A (001) slab of AuWSbO6 [P42/mnm] was studied in r2SCAN+U, where its cation-site H2O adsorption energy equals -0.91 eV, its cation-site NH3 adsorption energy equals -1.60 eV and its relative energy of adsorption ΔEad(H2O) − ΔEad(NH3) at a surface metal or metalloid ion equals 0.69 eV.

Within DFT-PBEsol, ZrFeSi [Pnma] is found to have a shear modulus of 92 GPa and a Young modulus of 237 GPa.

Ni8Zn3GeSi12 [Imm2] was studied in DFT-r2SCAN, where its magnetic moment equals 0.0 Bohr magnetons per atom.

Ta2O5 [C2/m] was studied in DFT-r2SCAN, where its volume equals 14 Å^3/atom. In the lab, Ta2O5 (Pmmm) shows a volume of 12.73 Å³/atom (diffraction).

Within DFT-HSE06, ordered Ge0.5Si0.5O2 [P3121] is found to have a volume of 13 Å^3/atom.

KLiSn2 [I41/acd] was studied in r2SCAN+rVV10, where its bulk modulus equals 12 GPa.

Ag4Ga3AlTe8 [P-4] was studied in DFT-HSE06, where its theoretical Eg (with SOC) equals 1.20 eV.

Within DFT-PBEsol, the (001) surface of Nb3RuPtB4 [Pmmn] is found to have a surface energy σ of 2.5 J/m2.

AgMg6AlSn8(BO3)16 [R-3] was studied in DFT-r2SCAN, where its bulk modulus equals 154 GPa.

Sc2Hf3Ir3Cu2Sn2Sb3 [R3m] was studied in DFT-HSE06, where its theoretical energy gap equals 0.9 eV.

Within DFT-r2SCAN, RhPt3Si2 [P-4m2] is found to have a volume of 15 Å^3/atom.

Within DFT-r2SCAN, Ti5C4N [C2/m] is found to have a volume of 10 Å^3/atom.

Within r2SCAN+rVV10, Lu3MgAs3Te [P-3m1] is found to have a volume of 25 Å^3/atom.

Within DFT-r2SCAN, TiAl2Ge [I-4m2] is found to have a bulk modulus of 115 GPa.

Within DFT-r2SCAN, cubic SrTaO3 is found to have an E_form of -3.1 eV/atom.

Within DFT-r2SCAN, a (010) slab of FePd3Tl [Cmmm] (slab: large) is found to have a H adsorption energy (r2SCAN) of 0.27 eV, an O adsorption energy (r2SCAN) of 2.06 eV and a hydrogen adsorption energy minus oxygen adsorption energy with the r2SCAN meta-GGA functional of -1.79 eV.

Within DFT (LDA), LuIr3Ge2 [Imma] is found to have a volumetric mass density of 15.29 g/cm^3, an energy above the convex hull of competing phases of 124 meV per atom and a DOS at the Fermi level of 0.18 per eV per atom.

Mg6SbAsN2 [P4/mmm] was studied in DFT-HSE06, where its theoretical energy gap equals 1.8 eV.

Within r2SCAN+rVV10, NdAgCl4 [P3] is found to have a volume of 22 Å^3/atom.

Within r2SCAN+D4, Li14Pt5B10C10 [P-3m1] (spin polarization neglected) is found to have an E_form of -0.4 eV/atom.

A (221) slab of ScWRu2 [Fm-3m] was studied in DFT-r2SCAN, where its WF equals 3.9 eV.

Within DFT-r2SCAN, Zr3C2Bi3 [C2/m] is found to have an E_form of -0.6 eV/atom.

Bi4GeTe7 [P-3m1] was studied in r2SCAN+rVV10, where its bulk modulus equals 32 GPa.

Within DFT-r2SCAN, a (001) slab of Au3GeTe4 [I-42m] (slab: large) is found to have a H adsorption energy (r2SCAN) of 0.35 eV, an OOH adsorption energy using the regularized-restored SCAN (r²SCAN) functional of 4.28 eV and an E_ads(H) − E_ads(OOH) (r²SCAN) of -3.93 eV.

Within DFT-r2SCAN, a (010) slab of BeRh2O4 [Pnma] (remark: may be polar) is found to have a surface energy σ of 2.3 J/m2.

Within DFT-r2SCAN, Y2FeTiO6 [P21/c] is found to have a bulk modulus of 188 GPa.

Within r2SCAN+rVV10, MgGa2SiN4 [I-42m] is found to have a volume of 11 Å^3/atom.

Within r2SCAN, from the elastic constants, Zr3C2Te [P63/mmc] is found to have a polycrystalline longitudinal sound velocity of 6.59 km s⁻¹, a polycrystalline transverse sound velocity of 3.93 km s⁻¹ and a Debye temperature θD calculated from elastic constants of 510 K.

Within DFT-HSE06, Bi12Ga11BO48 [Cmmm] is found to have a volumetric mass density of 8.14 g/cm^3 and an energy above the convex hull of competing phases of 203 meV per atom.

Within DFT-r2SCAN, Sr4Sm4Ga3AlO16 [Cm] is found to have a m*_DOS,e of 0.69 m_e, a hole density-of-states effective mass of 15.52 m_e, an averaged hole mass from the r2SCAN meta-GGA of 11.04 m_e, a smallest vertical gap to the next band up among states near the conduction band edge of 0.22 eV, an effective electron mass mn* in the direction of lowest mass of 0.58 m_e and an electron effective mass in the heaviest direction of 0.98 m_e.

Within DFT-PBEsol, Mo3OsPt2 [Pmma] is found to have a bulk modulus of 315 GPa.

Within DFT-r2SCAN, Mn2AlC [P63/mmc] is found to have a bulk modulus of 166 GPa.